HISS run on cubic C2 N4 Si1 in Pn-3m, No. 224, Au dopant on a Si site (AuSi), 1/8 substitution finished: theoretical maximum bandgap in the neighbourhood of the Fermi energy = 4.533 eV, net magnetic moment of the simulation cell (spin only) = 3 μB, largest single-site spin moment (m_max) = 1.010 μB
HSE06 run on SrGeV2O8 in P-3 finished: theoretical maximum bandgap in the neighbourhood of the Fermi energy = 4.805 eV, theoretical E_LUMO − E_HOMO = 4.805 eV
r2SCAN run on LiCrP2O7 in P21, neutral O vacancy (site 1 of 7), 44-atom cell finished: theoretical maximum bandgap in the neighbourhood of the Fermi energy = 1.989 eV, theoretical E_LUMO − E_HOMO = 1.989 eV
HSE06 run on rhombohedral Mg1 Se2 Sr1 in R-3m, No. 166, La dopant on a Sr site (LaSr), 1/7 substitution finished: theoretical maximum bandgap in the neighbourhood of the Fermi energy = 2.829 eV, theoretical E_LUMO − E_HOMO = 0.000 eV
mBJ run on α-trizinc diphosphide in P42/nmc, No. 137 finished: theoretical maximum bandgap in the neighbourhood of the Fermi energy = 1.333 eV, theoretical E_LUMO − E_HOMO = 1.333 eV [lab value: band gap = 1.5 eV (tetragonal, direct)]
HSE06 run on tetragonal ordered Mg0.25Cd0.5Hg0.25Se in I-42m, No. 121, Zn dopant on a Hg site (ZnHg), 1/5 substitution finished: theoretical maximum bandgap in the neighbourhood of the Fermi energy = 1.756 eV, theoretical E_LUMO − E_HOMO = 1.756 eV
HSE06 run on monoclinic Bi1 K2 Sc1 Te4 in P2/m, No. 10 finished: theoretical maximum bandgap in the neighbourhood of the Fermi energy = 2.101 eV, theoretical E_LUMO − E_HOMO = 2.101 eV
LDA run on wurtzite MgTe in P63mc finished: theoretical maximum bandgap in the neighbourhood of the Fermi energy = 2.255 eV, theoretical E_LUMO − E_HOMO = 2.255 eV [lab value: band gap = 3.49 eV (β, wurtzite, direct)]
HISS run on monoclinic ordered In0.875Ga0.125P0.75As0.25 in Pm, No. 6, neutral As-on-P antisite defect (AsP) (site 1 of 6), 32-atom supercell finished: theoretical maximum bandgap in the neighbourhood of the Fermi energy = 1.461 eV, theoretical E_LUMO − E_HOMO = 1.461 eV
HSE06 run on Li2Ba2PSb in P-6m2, neutral P vacancy, 24-atom cell finished: theoretical maximum bandgap in the neighbourhood of the Fermi energy = 0.563 eV, theoretical E_LUMO − E_HOMO = 0.000 eV
r2SCAN run on rhombohedral ordered In0.5Ga0.5N in R3m, No. 160 finished: theoretical maximum bandgap in the neighbourhood of the Fermi energy = 0.521 eV, theoretical E_LUMO − E_HOMO = 0.521 eV [lab value: In0.5Ga0.5N (alloy, wurtzite, P63mc): band gap = 1.75 eV (film, 295 K, optical absorption)]
DD-RSH-CAM run on monoclinic Ag1 Cl7 Rb2 in C2/m, No. 12, neutral Rb monovacancy (VRb), 40-atom supercell finished: theoretical maximum bandgap in the neighbourhood of the Fermi energy = 1.949 eV, net magnetic moment of the simulation cell (spin only) = 1 μB, largest single-site spin moment (m_max) = 0.111 μB
LDA run on orthorhombic ordered MoS0.5Se1.5 in Pmm2, No. 25, Cr dopant on a Mo site (CrMo) (site 3 of 4), 1/8 substitution finished: theoretical maximum bandgap in the neighbourhood of the Fermi energy = 0.442 eV, theoretical E_LUMO − E_HOMO = 0.442 eV
HSE06 run on monoclinic Co1 O7 P2 in C2, No. 5 finished: theoretical maximum bandgap in the neighbourhood of the Fermi energy = 0.528 eV, theoretical E_LUMO − E_HOMO = 0.528 eV, largest single-site spin moment (m_max) = 3.341 μB
HSE06 run on rhombohedral tristrontium dibismuthide in R-3c, No. 167 finished: theoretical maximum bandgap in the neighbourhood of the Fermi energy = 1.002 eV, theoretical E_LUMO − E_HOMO = 1.002 eV
HSE06 run on tetragonal BWO in P42/mnm, No. 136 finished: theoretical maximum bandgap in the neighbourhood of the Fermi energy = 2.419 eV, theoretical E_LUMO − E_HOMO = 2.419 eV
LAK run on tetragonal Bi1 Cd7 Se8 in P-4m2, No. 115, long dopant–dopant distance finished: theoretical maximum bandgap in the neighbourhood of the Fermi energy = 1.379 eV, theoretical E_LUMO − E_HOMO = 0.000 eV
r²SCAN+D3(BJ)-ATM run on delafossite copper(I) aluminate in R-3m, No. 166, In dopant on a Cu site (InCu), 1/7 substitution finished: theoretical maximum bandgap in the neighbourhood of the Fermi energy = 0.988 eV, theoretical E_LUMO − E_HOMO = 0.988 eV
SOGGA run on BeLa3LuS7 in P63, Sb substituting for S (site 1 of 3), 1 in 14 (remark: doubtful) finished: theoretical maximum bandgap in the neighbourhood of the Fermi energy = 0.350 eV
r2SCAN run on Sc3In2Al3N8 in P3m1 finished: theoretical maximum bandgap in the neighbourhood of the Fermi energy = 1.714 eV, theoretical E_LUMO − E_HOMO = 1.714 eV
r2SCAN run on rhombohedral Mg1 O3 Pt1 in R3c, No. 161, Zn dopant on a Mg site (ZnMg), 1/8 substitution finished: theoretical maximum bandgap in the neighbourhood of the Fermi energy = 1.450 eV, theoretical E_LUMO − E_HOMO = 1.450 eV
WC run on orthorhombic magnesium silicon nitride finished: theoretical maximum bandgap in the neighbourhood of the Fermi energy = 4.207 eV, theoretical E_LUMO − E_HOMO = 4.207 eV [lab value: band gap = 5.6 eV (wurtzite-type superstructure, orthorhombic, powder, X-ray absorption and emission spectroscopy)]
optB86b-vdW run on Pb4SSe3 in P-1 finished: theoretical maximum bandgap in the neighbourhood of the Fermi energy = 0.377 eV, theoretical E_LUMO − E_HOMO = 0.377 eV
M08-HX run on rhombohedral nickel monoxide in R-3m, No. 166 finished: theoretical maximum bandgap in the neighbourhood of the Fermi energy = 9.094 eV, theoretical E_LUMO − E_HOMO = 9.094 eV, largest single-site spin moment (m_max) = 1.706 μB [lab value: band gap = 4.0 eV (powder, O K-edge x-ray emission and absorption), ordered moment = 2 μB (rhombohedral, for Ni, neutron diffraction)]
PBEsol run on chalcopyrite-type CuPN2, Au dopant on a P site (AuP), 1/8 substitution finished: theoretical maximum bandgap in the neighbourhood of the Fermi energy = 1.621 eV, theoretical E_LUMO − E_HOMO = 0.000 eV
GW (G0W0 from r²SCAN) run on monoclinic C3 N6 Y2 in C2/m, No. 12, As dopant on a C site (AsC) (site 2 of 2), 1/9 substitution finished: theoretical maximum bandgap in the neighbourhood of the Fermi energy = 1.931 eV, theoretical E_LUMO − E_HOMO = 1.931 eV
HSE06 run on tetragonal Cr1 F4 Sr1 in I4/mcm, No. 140 finished: theoretical maximum bandgap in the neighbourhood of the Fermi energy = 4.307 eV, theoretical E_LUMO − E_HOMO = 4.307 eV, largest single-site spin moment (m_max) = 3.290 μB
LDA run on tetragonal Al2 Ga1 N3 in I-4m2, No. 119, neutral Ga-on-N antisite defect (GaN) (next to 2 Al and 2 Ga), 54-atom supercell (remark: doubtful: the moment doesn't fit the electron count, so bands are partly filled on this k-mesh) finished: theoretical maximum bandgap in the neighbourhood of the Fermi energy = 1.550 eV, theoretical E_LUMO − E_HOMO = 0.000 eV [lab value: Al2 Ga1 N3 (alloy, P63mc): band gap = 4.87 eV (film, optical transmittance and reflectance)]
rSCAN run on 4H-SiC in P63mc, B substituting for C (site 2 of 2), 1 in 16 finished: theoretical maximum bandgap in the neighbourhood of the Fermi energy = 1.876 eV, theoretical E_LUMO − E_HOMO = 0.000 eV [lab value: undoped SiC (4H, P63mc): band gap = 3.26 eV (indirect)]
HSE12s run on rhombohedral barium bismuth oxide finished: theoretical maximum bandgap in the neighbourhood of the Fermi energy = 1.154 eV, theoretical E_LUMO − E_HOMO = 1.154 eV
MGGAC run on orthorhombic O3 Sn2 Zn1 in Pmmn, No. 59, neutral O monovacancy (VO) (next to 2 Sn and 2 Zn), 24-atom supercell finished: theoretical maximum bandgap in the neighbourhood of the Fermi energy = 0.554 eV, theoretical E_LUMO − E_HOMO = 0.554 eV
B3LYP run on anatase titania in I41/amd, No. 141, Pt dopant on a Ti site (PtTi), 1/10 substitution finished: theoretical maximum bandgap in the neighbourhood of the Fermi energy = 3.534 eV, theoretical E_LUMO − E_HOMO = 3.534 eV [lab value: undoped TiO2 (anatase, I41/amd): band gap = 3.2 eV]